DFT results

We ran DFT-r2SCAN on the (001) surface plane of Li2HOI (#62) (6.5 Å film) and found that its electron affinity (EA) is 1.68 eV.
When the (11-20) surface plane of Sn2PbSi (#160) (4.5 Å film) is calculated with PET-OMat-S (machine-learned potential), the surface energy σ is 0.43 J m⁻².
When RuCoIrNiSi8 (#10) is calculated with PET-OMat-S (machine-learned potential), the polycrystalline shear modulus in the Voigt-Reuss-Hill approximation is 37.94 GPa, the VRH Young's modulus is 105.5 GPa, the highest Γ-point phonon frequency of the simulation cell is 376.2 cm⁻¹, the ν_VRH is 0.390, the longitudinal wave speed cL in a polycrystal is 5.854 km/s and the speed of sound (shear waves, polycrystal) is 2.482 km/s.
We ran DFT-PBEsol on the (010) surface plane of FeSbS (#14) (8.8 Å film) (remark: doubtful) and found that its computed Eg is 0.00 eV.
We ran WC on lithium bismuthate (#167) and found that its atomic volume is 12.3 Å3/atom.
When silicon is calculated with DFT-PBE, the a-axis lattice constant is 5.475 Å. Measurements on it find a = 5.43 Å (298 K).
When Mn on the Cd site (Mn(Cd)) in wurtzite cadmium telluride (under +1.6% of biaxial strain in the (0001) plane, 5.56% Mn) is calculated with DFT-PBEsol, the a-axis lattice constant is 4.642 Å, the c lattice constant is 7.420 Å, the average bond length at the dopant site (4 nearest neighbors) is 2.711 Å and the change in cell volume per atom is -0.501 %.
We ran DFT-PBE on a (11-20) slab of CrNiTe2 (about 8 Å thick, with S for the outermost Te) (remark: doubtful) and found that its vacuum work function is 5.02 eV.
We ran PBE0@PBE on the (010) surface plane of GeSi5 (#44) (11.6 Å film, hydrogen-capped) and found that its electron affinity (EA) is 3.06 eV.
We ran DFT-r2SCAN on the (010) surface of Pb3Se2Te (C2/c) (13.2 Å film) and found that its computed minimum direct energy gap is 1.018 eV.
When a 2D slab of SbNbSe4 (#10) (2 layers) is calculated with PBE+D3(BJ), the mean NN distance is 2.600 Å, the thickness between the outermost atoms is 9.099 Å and the mean layer spacing is 5.873 Å.
We ran DFT (LDA) on the (100) surface plane of CoNi2Si6 (#139) (7.6 Å film) (remark: doubtful: it includes the strain energy of another functional's geometry) and found that its surface energy σ is 1.77 J m⁻².
When the (110) surface plane of LiNiCdIn (#216) (6.8 Å film) is calculated with DFT-PBE, the electronic DOS in a window of about ±0.2 eV centered on the Fermi energy is 0.499 states/eV per atom.
We ran DFT-PBEsol on the (0001) surface plane of Pb3Sn (#194) (5.6 Å film) and found that its vacuum work function is 4.01 eV.
We ran DFT-PBE on the (10-10) surface plane of wurtzite cadmium selenide (#186) (7.6 Å film) and found that its ionisation energy is 5.71 eV. Experimentally, CdSe (P63mc) has an ionisation energy of 6.62 eV (photoemission).
We ran DFT-PBEsol on the (010) surface plane of CdZn2O3 (#44) (10.0 Å film) and found that its electron affinity (EA) is 5.39 eV.